compound & symmetry & case & functional & remark & E$_f$ [eV atom⁻¹] & measured \\
\hline
MgGeTi2O6 & R3 & - & DFT-LDA & - & -2.83 & - \\
niobium pentoxide & Pmmn & - & SevenNet-0 (machine-learned potential) & - & -2.57 & Nb2O5 (phase not stated): formation enthalpy -1940 kJ/mol (298 K) \\
Mg3Cd3TeS5 & P31m & - & PET-MAD-S 1.6+D3(BJ) (machine-learned potential) & - & -1.20 & - \\
Ti2TaWCo8 & P3m1 & - & MACE-MPA-0 (machine-learned potential) & - & -0.20 & - \\
barium monosilicide & Cmcm & - & SevenNet-0 (machine-learned potential) & - & -0.46 & formation enthalpy -100 kJ/mol, or -0.519 eV per atom (give or take 0.03, by Knudsen effusion) \\
Ba$_2$Mg$_3$Hf$_2$Co$_2$ & P2/m & - & PET-OMat-S (machine-learned potential) & - & 0.14 & - \\
B$_3$P$_2$N & Cmc2$_1$ & - & r2SCAN meta-GGA & doubtful: it includes the strain energy of another functional's geometry & -0.44 & - \\
scandium chloride & R$\bar{3}$ & nanosheet, 1L & DFT-LDA & - & -2.38 & - \\
TiSSe & R3m & - & DFT-LDA & doubtful: it includes the strain energy of another functional's geometry & -1.19 & - \\
Al$_2$GaB$_3$N$_3$P$_3$ & P31m & - & MACE-MPA-0 (machine-learned potential) & - & -0.57 & - \\
In$_2$CTe & R3m & - & DFT-LDA & doubtful: it includes the strain energy of another functional's geometry & 0.53 & - \\
ordered In$_{0.8}$Ga$_{0.2}$Sb & R3m & - & GGA-PBEsol & - & -0.07 & - \\
gold(I) bromide & P4$_2$/ncm & - & PET-OMAD-S (machine-learned potential) & doubtful: it includes the strain energy of another functional's geometry & -0.13 & formation enthalpy -14 kJ/mol (powder, 298.15 K, evaluated thermochemical table) \\
calcium nitride bromide & R$\bar{3}$m & - & GGA-PBEsol & - & -1.57 & - \\
ScNbSi$_2$ & Pmn2$_1$ & - & PET-OMat-S (machine-learned potential) & - & -0.71 & - \\
TiIn$_3$O$_6$ & R3 & - & GGA-PBE & - & -1.83 & - \\